DFT results

Crystal  Symmetry  System  Functional  Remark  ω_max(Γ) [cm^-1]  measured
AgBi3S6  P-1  -  MACE-MPA-0 (machine-learned potential)  without LO-TO splitting  292  -
ScCoAl5  P4/mmm  -  MACE-MPA-0 (machine-learned potential)  without LO-TO splitting  356  -
AlGaK2Te4  I-42m  -  BEEF-vdW  without LO-TO splitting  301  -
silver bismuth tungstate (AgBiW2O8)  I-4  -  PBEsol  without LO-TO splitting  883  -
BaSn3O4  P-62c  -  MACE-MPA-0 (machine-learned potential)  without LO-TO splitting  537  -
Ag7Sn  Fm-3m  (111) biaxial strain, ε = +1.5%  GFN1-xTB (tight binding)  without LO-TO splitting  189  -
N4WZn3  I-42m  -  LDA  without LO-TO splitting  897  -
Ge4Si3Sn  P3m1  P = 1.5 GPa  PBEsol  without LO-TO splitting  459  -
Pd2W  Immm  (001) biaxial strain, ε = +2%  EAM (force field)  without LO-TO splitting  173  -
Ga2InNSb2  Imm2  -  PET-MAD-S 1.6 (machine-learned potential)  without LO-TO splitting  587  -
Te  P3121  +1% uniaxial strain along [0001]  PBEsol  doubtful: it relaxed to a cell whose proportions differ from the given one's by over 8%; without LO-TO splitting  124  unstrained Te (P3221): highest zone-centre phonon = 142 cm⁻¹ (Raman)
S5Sb4  P2_1  -  rVV10  without LO-TO splitting  322  -
Co2NiSn4  R-3m  at the lattice parameters of Co2AgSn4  PBEsol  without LO-TO splitting  192  -
HfPd4Zr  F-43m  -  PBEsol  without LO-TO splitting  328  -
Ta2WCu  Fm-3m  -  PBEsol  without LO-TO splitting  186  -
Ca2CdO3  Immm  -  PBEsol  without LO-TO splitting  410  -
chalcopyrite zinc tin nitride  I-42d  P = 5 GPa  SevenNet-l3i5+D3(BJ) (machine-learned potential)  without LO-TO splitting  679  -
CuInTi  P6_3/mmc  -  MACE-MPA-0 (machine-learned potential)  without LO-TO splitting  207  -
In3BiTe4  I4/mmm  -  PET-OMat-S (machine-learned potential)  without LO-TO splitting  94  -
Zn6S2SeTe3  P3m1  -  r2SCAN  without LO-TO splitting  325  -
Cd2MgTe3  Cc  -  PBEsol  without LO-TO splitting  252  -
huanzalaite (magnesium tungsten oxide)  -  (001) biaxial strain, ε = +1%  r2SCAN  without LO-TO splitting  912  unstrained MgWO4 (wolframite, P2/c): highest zone-centre phonon = 916.8 cm⁻¹ (highest Raman-active mode (Ag); infrared modes not listed, Raman spectroscopy)
Al2As3Ga  I-4m2  P = 2 GPa  PBEsol  without LO-TO splitting  393  -
Al6As5P  C222  (001) biaxial strain, ε = +1.5%  r2SCAN  without LO-TO splitting  418  -